DFT results

Within PET-OMAD-S (machine-learned potential), bcc niobium is found to have a mean atomic volume of 18 Å³/atom. Experimentally, Nb (Im-3m) has a volume of 18.56 Å³/atom (diffraction).
Within DFT (PBEsol), trigonal PbMoCSn in P3m1 is found to have a mean atomic volume of 20 Å³/atom.
trigonal CdZnS2 in P3m1 (-1% uniaxial strain along [0001]) was studied in AM05, where its mean atomic volume equals 22 Å³/atom.
Within DFT (PBE), cubic SnSiO3 in Pm-3m is found to have a mean atomic volume of 10 Å³/atom.